{"formula": "Na₃LiPd₂C₈", "sg": "Pm, #6", "xc": "DFT-HSE06", "mean atomic volume [Å^3/atom]": 15}
{"formula": "Ag₅Pb₂O₆", "sg": "P-31m, #162", "xc": "DFT-r2SCAN", "mean atomic volume [Å^3/atom]": 15, "lab value": "volume 15.13 Å³/atom (diffraction)"}
{"formula": "Sr₂Al₃", "sg": "Fdd2, #43", "xc": "DFT-r2SCAN", "mean atomic volume [Å^3/atom]": 28}
{"formula": "YAlTiO₅", "sg": "C2/c, #15", "xc": "DFT-r2SCAN", "mean atomic volume [Å^3/atom]": 12}